Computed values

| Crystal | Symmetry | System | experiment | Method | Remark | Result |
|---|---|---|---|---|---|---|
| intermetallic Cu$_7$Ni | Fm$\bar{3}$m | neutral $\mathrm{Ni_{Cu}}$ defect (next to 12 Cu), Ni-rich environment, 32 atoms per supercell | - | SCAN | doubtful: it includes the strain energy of another functional's geometry | formation energy 0.18 eV |
| Ga3Al3As5Sb | P3m1 | neutral Al interstitial, 36-atom cell | - | PBE | doubtful | net spin moment of the cell 0.191 μB; largest spin moment on one atom 0.007 μB |
| Ti$_2$PBr | P$\bar{6}$m2 | - | - | vdW-DF2 | doubtful: it includes the strain energy of another functional's geometry | formation energy -0.78 eV/atom |
| Al$_2$B$_3$As$_5$ (11$\bar{2}$0) | R3m | 7.2 Å thick film | - | PBEsol | - | ionization potential 5.11 eV |
| Hf2Zr4CN5 | P3m1 | neutral C-on-N antisite (site 2 of 5), 36-atom cell | - | PBE | - | density of states within about 0.4 eV of the Fermi level 0.273 states/eV per atom |
| Sc$_2$Se$_2$Te (100) | I$\bar{4}$m2 | 8.2 Å thick film | - | PBEsol | - | mean distance to the nearest neighbour 2.601 Å; distance between the film's outermost nuclei 6.904 Å; shortest distance between two atoms 2.429 Å |
| indium gallium aluminum oxide In$_2$GaAlO$_6$ | R$\bar{3}$ | (11$\bar{2}$0) face, 5.3 Å thick film | - | PBE | - | ionization potential 6.41 eV |
| Ge3SSeTe | P3m1, No. 156 | (11-20) face, film 7.9 angstroms in thickness | - | SevenNet-l3i5 (machine-learned potential) | doubtful: the cells may differ in a second way, such as a distortion that only some of them made, so their differences needn't come from the stated change | surface energy 0.17 J/m2 |
| SnSi$_7$C$_4$Ge$_4$ | P3m1 | - | - | PET-OMat-S (machine-learned potential) | - | shear modulus (Hill average) 53.12 GPa; Young's modulus (Hill average) 135.0 GPa; elastic constant C11 153.6 GPa; elastic constant C12 52.67 GPa; elastic constant C13 64.51 GPa; elastic constant C33 234.0 GPa |
| intermetallic Co$_4$Pd | Immm | - | - | EAM (force field) | - | bulk modulus 175 GPa |
| intermetallic ScPtBi | F$\bar{4}$3m | - | - | PET-OMat-S (machine-learned potential) | - | highest zone-centre vibration of the computed cell 220.0 cm⁻¹ |
| 3C-SiC (110) | F$\bar{4}$3m | H-terminated 4.6 Å slab | - | PBEsol | - | ionization potential 5.24 eV |
| indium gallium aluminum arsenide InGaAlAs$_3$ | P3m1 | - | - | PBE | without LO-TO splitting | highest zone-center phonon 346 cm-1 |
| intermetallic CaPtGa | Pnma | - | - | LDA | - | density of states within about 0.4 eV of the Fermi level 0.538 states/eV per atom |
| rhombohedral NaNbO$_3$ (11$\bar{2}$0) | R3c | 5.4 Å thick film | - | LDA | - | electron affinity 2.56 eV |
| ordered Hf$_{0.5}$Zr$_{0.5}$S$_2$ | - | neutral $\mathrm{Hf_{Zr}}$ defect in a sheet, vs. pure elements, 36 atoms/cell | - | PBE | doubtful: it includes the strain energy of another functional's geometry | formation energy -0.03 eV |
| magnesium oxide MgO | - | (110) thin film, about 10 Å thick, with zinc in place of the outermost magnesium | - | PBE | - | ionization potential 5.64 eV |
| lithium silver palladium hydride LiAg$_3$Pd$_2$H$_4$ | Amm2 | (010) face, 6.9 Å thick film | - | PBEsol | - | calculated band gap 0.00 eV |
| wurtzite CuCl (11$\bar{2}$0) | P6$_3$mc | 5.6 Å thick film | - | RPBE | - | electron affinity 3.24 eV |
| B2 TiZn | Pm$\bar{3}$m | - | - | PBE | - | volume 15.6 Å³/atom |
| intermetallic NbRuCoAl | P4mm | - | - | PBE | doubtful: it includes the strain energy of another functional's geometry | formation energy -0.37 eV/atom |
| Sb$_2$SeTe$_2$ | R$\bar{3}$m | free-standing 2D crystal, layer count 3 | bulk Sb2SeTe2 (alloy, R-3m): band gap 0.38 eV (4.2 K, infrared transmission) | r²SCAN+D4 | - | calculated smallest direct gap 0.519 eV |
| rhombohedral In$_2$O$_3$ (0001) | - | 7.3 Å thick film | In2O3 (Ia-3): electron affinity 4.45 eV | HSE06@PBE | - | electron affinity 4.82 eV |
| MnCo | P-6m2 | - | - | r2SCAN | - | density of states within about 0.2 eV of the Fermi level 1.274 states/eV per atom; mean Fermi velocity 3.220 10⁵ m/s |
| Cd$_5$S$_3$SeTe | R3m | - | - | Stillinger-Weber (force field) | - | bulk modulus 55 GPa |
| ScPO$_4$ (100) | I$\bar{4}$ | 14.3 Å thick film | - | PBE | - | electron affinity 4.08 eV |
| MnP-type NiSi | Pnma | - | volume 12.15 Å³/atom (diffraction) | r2SCAN | - | volume 11.9 Å³/atom |
| orthorhombic RuB$_2$ (100) | - | 8.6 Å thick film | - | r2SCAN | - | work function 5.04 eV |
| LaBiO2I2 | - | As substituting for Bi in a sheet, 1 in 4 | - | PBE | - | lattice constant a 4.172 Å; height between the outermost atoms 6.228 Å; mean distance from the doped site to its 4 nearest neighbours 2.352 Å; change in area per atom 3.136 % |
| indium gallium arsenide In$_2$GaAs$_3$ | P3m1 | (11$\bar{2}$0) face, 4.2 Å thick film | - | PBE+D3(BJ) | - | electron affinity 3.44 eV |
| intermetallic AgPb | Pm$\bar{3}$m | neutral $\mathrm{V_{Ag}}$ defect, calculated in a cell of 32 atoms | - | LAK | - | density of states within about 0.4 eV of the Fermi level 0.380 states/eV per atom |
| GaTeCl | Pnnm | free-standing 2D crystal, layer count 2 | - | HSE06@PBE | - | ionization potential 7.01 eV |